DFT results

Formula  Symmetry  System  Functional  Mean atomic volume [Å³/atom]  measured
CrW4  I4/m, No. 87  -  DFT (r2SCAN)  15.1  -
Heusler InPd2Zr  -  -  DFT (PBE)  18.2  -
1T-NiTe2  P-3m1  -  r2SCAN+rVV10  22.6  volume 22.94 Å³/atom (diffraction)
AcCaRh4  F-43m, No. 216  -  DFT (PBE)  19.2  -
Ba2NiPdH6  I4/mmm  no spin  DFT (r2SCAN)  12.8  -
Co3SiTi2  R-3m, No. 166  -  DFT (r2SCAN)  12.1  -
sodium fluoborate  Pmn21, No. 31  -  DFT (r2SCAN)  11.8  NaBF4 (Cmcm): volume 12.11 Å³/atom (diffraction)
CaIn2Pd3  P6mm, No. 183  -  DFT (r2SCAN)  20.6  -
AlBr2ClO6  C2, No. 5  -  DFT (r2SCAN)  17.9  -
Ac2BeSnO6  R-3  -  DFT (r2SCAN)  12.3  -
Al5Ca3Sc4  P4/mmm, No. 123  -  DFT (PBEsol)  22.8  -
GeP  Fm-3m  -  DFT (PBEsol)  16.8  GeP (C2/m): volume 20.75 Å³/atom (90 K, diffraction)
Cl4PbSr  Pmn21, No. 31  -  r2SCAN+rVV10  25.6  -
infinite-layer CaCuO2  -  -  DFT (r2SCAN)  11.6  -
Cl2SnZr  P-3m1, No. 164  -  r2SCAN+rVV10  24.0  -
CsGeSe3  C2/c, No. 15  -  r2SCAN+rVV10  33.6  CsGeSe3 (Pna21): volume 34.02 Å³/atom (293 K, diffraction)